DFT results

Within anisotropic Eliashberg theory in r2SCAN, HfTiPt6 (space group P63/mmc) is found to have a r2SCAN superconducting critical temperature from the anisotropic Eliashberg equations of 0.0 K.
Within r2SCAN+rVV10, Ge2TeSe (space group R3m, rhombohedral) is found to have a B0 of 39 GPa. When Ge2TeSe (alloy, R3m) is measured, the bulk modulus is 43 GPa (synchrotron powder XRD in a diamond anvil cell).